Simulation summary

Task: estimate the GGA-PBEsol result for the (11-20) surface of LaI (space group P63/mmc) (6.0 Å film).
Answer: calculated band gap Eg 0.00 eV

Task: estimate the GGA-PBEsol result for Sr2Cu3O5 (space group Immm).
Answer: cell length a 3.410 Å, lattice parameter b 3.914 Å, unit-cell parameter c 18.35 Å, calculated density 6.045 g/cm^3, mean nearest-neighbour (NN) spacing 2.071 Å and mean bond length at the Sr site for 8-fold coordination 2.621 Å

Q: What does DFT-LDA give for the (11-20) surface of GaAl3AsSb3 (space group R3m) (4.3 Å film) (remark: doubtful: it includes the strain energy of another functional's geometry)?
A: The surface energy is 0.61 J m-2.

Task: estimate the GGA-PBE result for the (10-10) surface of wurtzite CuI (space group P63mc) (3.7 Å film).
Answer: ionization potential (IP) 4.66 eV
When CuI (F-43m) is measured, the ionisation energy is 6 eV (photoemission threshold).

Task: estimate the GGA-PBEsol result for Te (tellurium) (space group Cmmm).
Answer: cell length a 4.433 Å, lattice parameter b 4.460 Å, unit-cell parameter c 3.144 Å, calculated density 6.818 g/cm^3, mean nearest-neighbour (NN) spacing 3.144 Å and shortest interatomic distance 3.144 Å
Measurements on Te (amorphous) find a density of 6.015 g/cm³ (given as specific gravity).

Q: What does MACE-MPA-0 (machine-learned potential) give for ordered In0.75Ga0.25Sb0.5P0.5 (space group Amm2)?
A: The bulk modulus B0 is 50 GPa.

Q: What does optB86b-vdW give for the rutile titanium(IV) oxide (100) surface (space group P42/mnm) (11.6 Å film)?
A: The calculated band gap Eg is 2.03 eV.
In experiments on bulk TiO2 (rutile, P42/mnm), the band gap is 3.05 eV (crystalline).

Q: What does r²SCAN give for the tetragonal barium dioxide (110) surface (16.0 Å film)?
A: The ionization potential (IP) is 3.34 eV.

Task: estimate the r2SCAN+D3(BJ) result for a sheet of BiBr3 (space group C2/m) (2 layers).
Answer: cleavage energy 0.17 J m-2

Q: What does HSEsol give for the neutral point defect V_N (site 1 of 4) in α-trisilicon tetranitride (28-atom cell)?
A: The calculated largest energy gap near the Fermi level is 1.808 eV, the calculated E_gap (HOMO-LUMO) is 1.302 eV, the net spin magnetisation per cell is 1 μ_B and the largest local magnetic moment (spin contribution) is 0.223 μ_B.
Experimentally, undoped Si3N4 (P31c) has an optical gap of 5.6 eV (powder, diffuse reflectance edge).

Task: estimate the HSE result for a thin film exposing the (11-20) face of KCaCO3F (about 8 Å thick, with S for the outermost O).
Answer: calculated smallest direct gap 4.429 eV

Task: estimate the PW91 result for AlBN2 (space group P3m1).
Answer: calculated band gap Eg 4.24 eV